In substituting for Ca in Li4CaCdGe2 in R-3m (1 in 4) was studied in r2SCAN, where its electronic DOS in a window of about ±0.4 eV centered on the Fermi energy equals 0.219 states/eV per atom.
Within PBE, the (11-20) surface of Hg2STe in R3m (8.7 Å film) is found to have a valence band maximum below the vacuum level of 5.23 eV.
a (110)-oriented fluorite-type PtAl2 surface in #225 (12.6 Å thick) was studied in PBE, where its E_surf equals 1.31 J/m^2.
Within r2SCAN, TaNbW2S8 in Cmm2 is found to have an electronic DOS in a window of about ±0.4 eV centered on the Fermi energy of 0.374 states/eV per atom.
In the lab, GeSe (Pnma) shows an electron affinity of 4.27 eV (ionisation energy less the band gap). A two-dimensional (2D) nanosheet of alpha-GeSe in #62 (2L) was studied in rev-vdW-DF2, where its electron affinity equals 3.73 eV.
a (101)-oriented CuO surface in #131 (10.3 Å thick) was studied in PBE, where its mean distance to the closest neighbouring atom equals 1.901 Å, its separation of the film's two opposite outermost atomic planes equals 8.740 Å and its shortest interatomic contact equals 1.845 Å.
Within r2SCAN, neutral Ga_As (next to 4 Ga) in Ga2AlPAs2 in #156 (vs. pure elements, 24 atoms/cell) (remark: doubtful: it includes the strain energy of another functional's geometry) is found to have an E_form of 2.02 eV.
a (100)-oriented TiW surface in #65 (6.3 Å thick) was studied in PBEsol, where its WF equals 3.88 eV.
A sheet of BiSbSeTe2 in R3m (1 layer) was studied in r2SCAN+D3(BJ), where its energy of cleavage equals 0.32 J/m^2.
Neutral V_C in Nb2CSn MAX phase in #194 (simulation box of 32 atoms) was studied in PBEsol, where its electronic DOS in a window of about ±0.4 eV centered on the Fermi energy equals 0.513 states/eV per atom.
a (0001)-oriented ZnAg3 surface in #194 (4.6 Å thick) was studied in r2SCAN (remark: doubtful), where its electronic DOS in a window of about ±0.2 eV centered on the Fermi energy equals 0.384 states/eV per atom.
Within PBEsol, C_N (next to 3 Si) in ordered Ge1.5Si1.5N4 in #174 (substitution level 1/16) is found to have a substitutional energy of 3.79 eV.
a (001)-oriented rocksalt ZrN surface in #225 (6.8 Å thick) was studied in PBEsol, where its E_surf equals 1.61 J/m^2.
A two-dimensional (2D) nanosheet of ZrSnS2TeSe was studied in PBE (remark: doubtful: it includes the strain energy of another functional's geometry), where its enthalpy of mixing from the two-dimensional end members ZrSnS2Se2 and ZrSnS2Te2 of the same structure type equals -0.354 meV/atom.
a (100)-oriented Ni2GaBi surface in #31 (4.0 Å thick) was studied in PBE, where its mean distance to the closest neighbouring atom equals 2.466 Å, its separation of the film's two opposite outermost atomic planes equals 2.278 Å and its shortest interatomic contact equals 2.384 Å.
Within PBEsol, GeSn5N8 in Pm is found to have a density of 5.906 g/cm^3, a mean distance to the closest neighbouring atom of 1.979 Å, a lattice parameter along the a axis of 8.564 Å, a lattice constant b of 3.371 Å, a lattice constant c of 8.683 Å and an angle between the a and c axes of the conventional cell of 119.2 deg.